Computed values

Q: What does GW (G0W0 from r²SCAN) give for CdMgO₆Zn₄ [P3, trigonal] (+3% biaxial strain parallel to (0001), zero out-of-plane strain)?
A: The computed lowest direct band-gap energy E_dir is 2.357 eV.

Task: estimate the r²SCAN+rVV10 result for CdPbSe₂ [Amm2, orthorhombic].
Answer: cell parameter a 4.272 Å, unit-cell parameter b 4.082 Å, length of lattice vector c 12.12 Å, calculated density 7.501 g/cm³ and average nearest-neighbor distance ⟨dNN⟩ 2.800 Å

Q: What does r²SCAN give for LaP₄ScY₂ [Imma, orthorhombic] (ordered, space group Imma, 62% unlike pairs)?
A: The heat of formation is -1.75 eV/atom.

Task: estimate the mTASK result for AlMg₂NaS₃Se [Cm, monoclinic] (+2% biaxial strain parallel to (010), zero out-of-plane strain).
Answer: electron effective mass m* 0.45 mₑ

Task: estimate the MACE-MPA-0 (machine-learned potential) result for Mg₅Ti₂ [R3̄m, rhombohedral].
Answer: C44 15.79 GPa, ν_VRH 0.353, polycrystalline longitudinal sound velocity 5.517 km/s, speed of sound (shear waves, polycrystal) 2.627 km/s and θD from elastic constants 319.2 K

Q: What does EV93 give for Co₂InY [Pmma, orthorhombic]?
A: The computed bandgap is 0.00 eV.

Task: estimate the PBEsol result for Hf₃Se₈Ti [R3̄m, rhombohedral] (remark: doubtful: it includes the strain energy of another functional's geometry).
Answer: heat of formation -1.26 eV/atom

Q: What does PBEsol give for Na2CrO4 [R-3] (-0.5% biaxial strain in the (0001) plane)?
A: The static dielectric constant ε0 is 6.4.

Experimentally, MgSb2O6 (P42/mnm) has a volume of 10.97 Å³/atom (diffraction).
Q: What does r²SCAN give for MgSb2O6 [P-31m]?
A: The atomic volume is 11.6 Å^3/atom.

Q: What does rev-vdW-DF2 give for In2ZrCl6 [R-3]?
A: The electron effective mass m* is 1.85 mₑ.

Q: What does r²SCAN+rVV10 give for CoCr₆Nb₂NiTa₂ [P2/m, monoclinic]?
A: The heat of formation is 0.07 eV/atom.

Q: What does HSE06 give for Al₃Co₄Zn [P4/mmm, tetragonal] (constrained to the Co₄ZnGa₃ lattice)?
A: The C33 is 312.4 GPa, the C44 is 144.3 GPa, the ν_VRH is 0.202, the polycrystalline longitudinal sound velocity is 7.089 km/s, the speed of sound (shear waves, polycrystal) is 4.330 km/s and the θD from elastic constants is 631.4 K.

Q: What does r²SCAN give for AgAuO₂Sn [C2/c, monoclinic]?
A: The electron effective mass m* is 0.45 mₑ.

Q: What does HSE06 give for Fe₁₇Sc₂ [R3̄m, rhombohedral] (constrained to the Y₂Fe₁₇ lattice)?
A: The magnetic moment is 2.33 μB per atom.

Task: estimate the SevenNet-0 (machine-learned potential) result for Li2SrPH [Cmcm].
Answer: atomic volume 16.7 Å^3/atom

Task: estimate the MVS result for Fe₅Sn [Cmmm, orthorhombic].
Answer: magnetic moment 2.18 μB per atom

Task: estimate the PBEsol result for N₃Nb₂V [R32, rhombohedral] (+1.6% [11̄00] uniaxial strain).
Answer: atomic volume 10.0 Å^3/atom

Q: What does PBEsol give for GaGe₃Mn₄ [R3, rhombohedral] (+2.4% biaxial strain parallel to (101̄0))?
A: The magnetic moment is 0.88 μB per atom.

Q: What does PET-OMAD-S (machine-learned potential) give for Mo₄V₃ [I4/mmm, tetragonal] (+0.75% biaxial strain parallel to (110))?
A: The atomic volume is 14.3 Å^3/atom.

Q: What does r²SCAN+D3(BJ) give for CH₃N₃O₂Se [P1̄, triclinic]?
A: The atomic volume is 11.6 Å^3/atom.

As measured, AlNi (Pm-3m) has a volume of 11.96 Å³/atom (diffraction).
Task: estimate the PBEsol result for AlNi [Pmmn, orthorhombic].
Answer: atomic volume 11.9 Å^3/atom

Q: What does r²SCAN give for AlAu₁₀GaSr₂ [P4̄m2, tetragonal] (-3% uniaxial deformation along [001], cell otherwise fixed)?
A: The D(E) averaged from about 0.4 eV below to about 0.4 eV above EF is 0.312 states/eV per atom and the σ (uniaxial, tension positive) is -6.514 GPa.

Task: estimate the revTPSS result for CuGa₂PS₂ [I4̄m2, tetragonal] (+3% [001] uniaxial strain).
Answer: atomic volume 19.4 Å^3/atom

Q: What does PET-OMat-S (machine-learned potential) give for V4TaC5 [I4/m]?
A: The Hill shear modulus is 191.0 GPa, the E_VRH is 465.8 GPa, the C11 is 558.7 GPa, the C12 is 142.1 GPa, the C13 is 124.7 GPa and the C33 is 589.5 GPa.